Formula  Space group  Method  Remark  Result  measured
HfCu₃Te₄  No. 215  the RPA on formation and cohesion (on r2SCAN's orbitals)  -  RPA formation energy -0.39 eV per atom; RPA cohesive energy 3.51 eV per atom  -
Sc2MoO6  P42/mnm  HSE06  -  E_f -2.89 eV per atom  -
ilmenite-type LiAsO₃  -  r2SCAN  -  cell volume per atom 9.5 A^3/atom  volume 9.48 Å³/atom (diffraction)
Ir₃Ti₄  No. 139  r2SCAN  -  current spin polarisation (positive for majority spin) -4 %; ω_p,min over all directions 2.62 eV; maximum directional plasma frequency ω_p,max 3.54 eV; bulk resistivity times mean free path, ρ_0λ 15.6 10⁻¹⁶ Ω m²; best-axis resistivity scaling figure of merit ρ_0 × λ 13.3 10⁻¹⁶ Ω m²; worst-axis ρλ product 23.8 10⁻¹⁶ Ω m²  -
BeCdGe2P4  I-4  r2SCAN  -  E_f -0.21 eV per atom  -
(0001)-oriented ZrSc₄O surface  No. 166  r2SCAN  -  γ_surf 1.41 J m-2  -
BaTe3O8  P42/m  r2SCAN+rVV10  -  E_f -1.61 eV per atom  -
NiTh₂C₂  No. 139  r2SCAN  -  ρ_calc 10.39 g/cm^3; cohesive energy (E_coh) 6.80 eV per atom; DOS at the Fermi level 0.26 per eV per atom  -
HgNiLa  No. 63  r2SCAN  -  net spin moment 0.00 μ_B/atom  -
anti-bixbyite Mg₃P₂  -  r2SCAN+rVV10  -  ρ_calc 2.08 g/cm^3; energy relative to competing phases -207 meV/atom; cohesive energy (E_coh) 3.32 eV per atom  density 2.06 g/cm³ (cubic, anti-Mn2O3 type)
MgPr₂GeO₆  No. 14  HSE06  -  E_f -2.88 eV per atom  -
pyrochlore Ru₂Gd₂O₇  -  r2SCAN  the magnetic order is undecided  maximum local magnetic moment 6.83 Bohr magnetons; magnetization 0.00 T  -